First-principles data

Crystal, Space group, Case, measured, Functional, Remark, Result
ordered SnS1.5Se0.5, -, "Zr_{Sn} center (next to 5 S and 1 Se) in a sheet, 1/12 substitution", -, HSE06@PBE, -, calculated widest gap near the Fermi level 1.502 eV; calculated gap between filled and empty levels 1.502 eV
rock salt AlAs, "Fm-3m, cubic", -, AlAs (F-43m): volume 22.67 Å³/atom (diffraction), PBEsol, -, volume 18.1 Å³/atom
AlN, -, "(11-20) film, about 8 Å thick, with In for the outermost Al", -, PBEsol, -, electron affinity 4.11 eV
(110) B3 MgSe surface, -, 10.5 Å thick film, -, PBE+D3(BJ)+SOC, doubtful: it includes the strain energy of another functional's geometry, surface energy 0.64 J/m2
orthorhombic cobalt nickel platinum boride Co2NiPtB2, "Fmm2, orthorhombic", -, -, PBE, -, net moment 0.26 μB/atom
tetragonal ordered Zn0.5Cd0.5Te, "I-42d, tetragonal", "V_{Zn}⁰ center, 32 atoms per supercell, pure elements as reference", -, MACE-MPA-0 (machine-learned potential), -, defect formation energy 1.40 eV
(10-10) trigonal Zn6As3BrCl2 surface, "P31m, trigonal", 18.5 Å thick film, -, r²SCAN, -, electron affinity 4.16 eV
Fe3CoNi2Sn6, Cmmm, -, -, LDA, -, density of states within about 0.4 eV of the Fermi level 0.825 states/eV per atom; spin polarisation near the Fermi level -21.53 %; largest spin moment on one atom 1.835 μB
(11-20) ilmenite MgSnO3 surface, -, 10.7 Å thick film, -, r2SCAN+D3(BJ)-ATM, -, electron affinity 5.07 eV
monoclinic Bi3SbS2Se4, "Cm, monoclinic", -, -, rev-vdW-DF2, -, energy of formation -0.39 eV/atom
rhombohedral intermetallic Mg2Cu3Ag, "R-3m, rhombohedral", -, -, PET-OMat-S (machine-learned potential), -, elastic Debye temperature 299.2 K
cubic nickel silicide NiSi2, "Fm-3m, cubic", "Pd_{Ni} center, 1/8 substitution", -, PET-OMat-S (machine-learned potential), -, substitution energy 0.66 eV
orthorhombic ordered In0.5Ga0.5P0.75As0.25, "Cmm2, orthorhombic", -, -, MACE-MPA-0 (machine-learned potential), -, shear modulus (Hill average) 32.65 GPa; Young's modulus (Hill average) 84.70 GPa; Poisson's ratio (Hill average) 0.297; Vickers hardness (empirical estimate) 4.930 GPa; longitudinal speed of sound in a polycrystal 4.978 km/s; transverse speed of sound in a polycrystal 2.675 km/s
rock-salt HfC, Fm-3m, "N substituting for C, 1 in 16", -, LDA, -, lattice constant a 4.571 Å; mean distance from the doped site to its 6 nearest neighbours 2.288 Å; change in volume per atom -0.386 %
(001) MnP-type PdGe surface, -, 9.3 Å thick film, -, SevenNet-0 (machine-learned potential), -, surface energy 0.77 J/m2
CuAu-ordered Ga2PAs, P-4m2, "neutral P-on-Ga antisite, under +1% of biaxial strain in the (001) plane, 32-atom cell", -, WC, -, calculated gap between filled and empty levels 0.125 eV